compound, symmetry, case, method, remark, result, observed
gamma-InSe, R3m, -, PET-MAD-S 1.6+D3(BJ) (machine-learned potential), -, "direction-averaged lattice contribution to the thermal conductivity at room temperature 8.894 W/(m K); κ_L (⊥ c, 300 K) 12.45 W/(m K); κ_ph ∥ c at room temperature 1.792 W/(m K); mean κ_lat of the monoisotopic crystal at room temperature 9.084 W/(m K)", "thermal conductivity = 10.42 W/(m K) (γ, in the basal plane), thermal conductivity = 8.5 W/(m K) (in the basal plane, 295 K, beam-offset time-domain thermoreflectance), thermal conductivity = 1.74 W/(m K) (γ, along c)"
ordered Sr0.5Ca0.5F2, P4/mmm, -, r2SCAN, doubtful, "direction-averaged lattice contribution to the thermal conductivity at room temperature 5.893 W/(m K); κ_L (⊥ c, 300 K) 6.447 W/(m K); κ_ph ∥ c at room temperature 4.785 W/(m K); mean κ_lat of the monoisotopic crystal at room temperature 5.905 W/(m K)", "Sr0.5Ca0.5F2 (alloy, Fm-3m): thermal conductivity = 3.38 W/(m K) (295 K)"
Zn3Hg3S5Se, P3m1, -, r2SCAN, doubtful, "direction-averaged lattice contribution to the thermal conductivity at room temperature 1.520 W/(m K); κ_L (⊥ c, 300 K) 1.872 W/(m K); mean κ_lat of the monoisotopic crystal at room temperature 1.541 W/(m K)", -
TiSiO4, I41/amd, -, PBEsol, -, "direction-averaged lattice contribution to the thermal conductivity at room temperature 9.697 W/(m K); κ_L (⊥ c, 300 K) 9.930 W/(m K); κ_ph ∥ c at room temperature 9.229 W/(m K); mean κ_lat of the monoisotopic crystal at room temperature 9.757 W/(m K)", -
FeTiTe, F-43m, -, PET-OMat-S+D3(BJ) (machine-learned potential), -, direction-averaged lattice contribution to the thermal conductivity at room temperature 25.47 W/(m K); mean κ_lat of the monoisotopic crystal at room temperature 26.87 W/(m K), -
TlAgGeSe4, I-4, -, PET-OMat-S (machine-learned potential), doubtful, "direction-averaged lattice contribution to the thermal conductivity at room temperature 1.598 W/(m K); κ_L (⊥ c, 300 K) 1.592 W/(m K); κ_ph ∥ c at room temperature 1.610 W/(m K); mean κ_lat of the monoisotopic crystal at room temperature 1.605 W/(m K)", -
CN, Pnnm, -0.5% biaxial strain in the (010) plane, PET-OMAD-S (machine-learned potential), -, direction-averaged lattice contribution to the thermal conductivity at room temperature 347.7 W/(m K); mean κ_lat of the monoisotopic crystal at room temperature 352.4 W/(m K), -
ordered Sn0.5Si0.5S2, I-4, -, PBEsol, -, "direction-averaged lattice contribution to the thermal conductivity at room temperature 3.473 W/(m K); κ_L (⊥ c, 300 K) 3.090 W/(m K); κ_ph ∥ c at room temperature 4.239 W/(m K); mean κ_lat of the monoisotopic crystal at room temperature 3.524 W/(m K)", -
Ga2MgSiN4, Pmm2, -, PET-MAD-S 1.6 (machine-learned potential), -, direction-averaged lattice contribution to the thermal conductivity at room temperature 62.90 W/(m K); mean κ_lat of the monoisotopic crystal at room temperature 67.11 W/(m K), -
ordered Sc0.6In0.4N, R-3m, -, r2SCAN, doubtful, direction-averaged lattice contribution to the thermal conductivity at room temperature 11.32 W/(m K); κ_ph ∥ c at room temperature 7.922 W/(m K); mean κ_lat of the monoisotopic crystal at room temperature 11.33 W/(m K), -
ordered Sn0.75Ge0.25O2, P-4m2, -, PET-OMAD-S (machine-learned potential), -, "direction-averaged lattice contribution to the thermal conductivity at room temperature 7.302 W/(m K); κ_L (⊥ c, 300 K) 8.664 W/(m K); κ_ph ∥ c at room temperature 4.578 W/(m K); mean κ_lat of the monoisotopic crystal at room temperature 7.379 W/(m K)", -
wurtzite GaP, -, -1.5% equibiaxial strain in (11-20), PET-MAD-S 1.6 (machine-learned potential), -, "direction-averaged lattice contribution to the thermal conductivity at room temperature 111.5 W/(m K); κ_L (⊥ c, 300 K) 113.4 W/(m K); κ_ph ∥ c at room temperature 107.8 W/(m K); mean κ_lat of the monoisotopic crystal at room temperature 122.6 W/(m K)", "unstrained GaP (F-43m): thermal conductivity = 75 W/(m K) (300 K), thermal conductivity = 110 W/(m K) (300 K); unstrained GaP (cubic, F-43m): thermal conductivity = 0.77 W/(cm K) (300 K)"